First-principles data

Within PET-OMAD-S (machine-learned potential), tungsten disilicide (Fm-3m) is found to have a V/N of 16.5 Å3/atom. Experimentally, WSi2 (I4/mmm) has a volume of 13.48 Å³/atom (diffraction).

Within MACE-MPA-0 (machine-learned potential), copper gallium diselenide (P6_3/mmc) is found to have a V/N of 23.4 Å3/atom. In experiments on CuGaSe2 (I-42d), the volume is 21.76 Å³/atom (293 K, diffraction).

Within GFN1-xTB (tight binding), TiMoSe2S2 (P-6m2) ((0001) in-plane biaxial strain of -1%) (remark: doubtful: it relaxed to a cell whose proportions differ from the given one's by over 8%) is found to have a V/N of 18.3 Å3/atom.

Within DFT (PBE), InAuO (Cmme) ((001) in-plane biaxial strain of -2.25%) is found to have a V/N of 21.4 Å3/atom.

Within DFT (PBEsol), SnP (I4mm) is found to have a V/N of 21.6 Å3/atom.

ordered GaP0.4As0.6 (R3m) was studied in PET-OMAD-S (machine-learned potential), where its V/N equals 21.6 Å3/atom.

cubic perovskite BaNbO3 was studied in DFT (PBEsol), where its V/N equals 13.5 Å3/atom. As measured, it has a volume of 13.18 Å³/atom (diffraction).

In8Te3Se3S2 (Pm) (-1% biaxial strain in the (001) plane) was studied in r²SCAN+D3(BJ), where its V/N equals 30.8 Å3/atom.

Within SevenNet-l3i5 (machine-learned potential), ZrMoCo4 (F-43m) is found to have a V/N of 12.9 Å3/atom.

Mg3Cd3Cu2O8 (Pmm2) was studied in SevenNet-l3i5 (machine-learned potential), where its V/N equals 11.3 Å3/atom.

CoCuAl3 (P3m1) (+1% biaxial strain in the (11-20) plane) was studied in CHGNet 0.3.0 (machine-learned potential), where its V/N equals 14.2 Å3/atom.

Within DFT (LDA), dhcp aluminum is found to have a V/N of 15.8 Å3/atom. In experiments on Al (Fm-3m), the volume is 16.60 Å³/atom (diffraction).

ordered Sn0.75Ge0.25O2 (Cmmm) was studied in SevenNet-l3i5 (machine-learned potential), where its V/N equals 11.9 Å3/atom.

MgZn2O3 (P6_3mc) (+2.4% [1-100] uniaxial strain) was studied in rigid-ion Morse (force field), where its V/N equals 11.8 Å3/atom.

VNbMo2O10 (P4mm) was studied in CHGNet 0.3.0 (machine-learned potential) (remark: doubtful: it relaxed to a cell whose proportions differ from the given one's by over 8%), where its V/N equals 14.4 Å3/atom.

Within EAM (force field), CoPd2Ni (P4/mmm) ((110) in-plane biaxial strain of +3%) is found to have a V/N of 13.6 Å3/atom.